[PBEsol] hexagonal indium nitride, -3.6% biaxial strain in the (11-20) plane: cell parameter a = 3.478 Å, lattice constant c = 5.510 Å, crystal density = 7.161 g/cm³, average nearest-neighbour interatomic distance = 2.134 Å, shortest In–X distance (X in the first shell) = 2.134 Å, longest In bond length in the first coordination shell = 2.141 Å; vs expt.: unstrained InN (P63mc): density = 6.81 g/cm³ (298 K); unstrained InN (wurtzite, P63mc): a = 3.53, c = 5.7 Å (powder X-ray diffraction)
[PBEsol] SnGe3 [P-4m2], -1% biaxial strain in the (110) plane: cell parameter a = 4.167 Å, lattice constant c = 5.853 Å, crystal density = 5.500 g/cm³, average nearest-neighbour interatomic distance = 2.518 Å, shortest Sn–X distance (X in the first shell) = 2.606 Å, longest Sn bond length in the first coordination shell = 2.606 Å
[PBEsol] Al1 Cu6 Ge1 [No. 25], +1% biaxial strain in the (100) plane: cell parameter a = 4.132 Å, lattice parameter b = 5.222 Å, lattice constant c = 4.536 Å, crystal density = 8.159 g/cm³, average nearest-neighbour interatomic distance = 2.552 Å, shortest Cu–X distance (X in the first shell) = 2.546 Å
[PBE] ordered PtGe0.25Si0.75 [No. 6]: cell parameter a = 5.710 Å, lattice parameter b = 3.659 Å, lattice constant c = 6.032 Å, crystal density = 12.35 g/cm³, average nearest-neighbour interatomic distance = 2.446 Å, ∠(a, c) of the conventional cell = 90.20 deg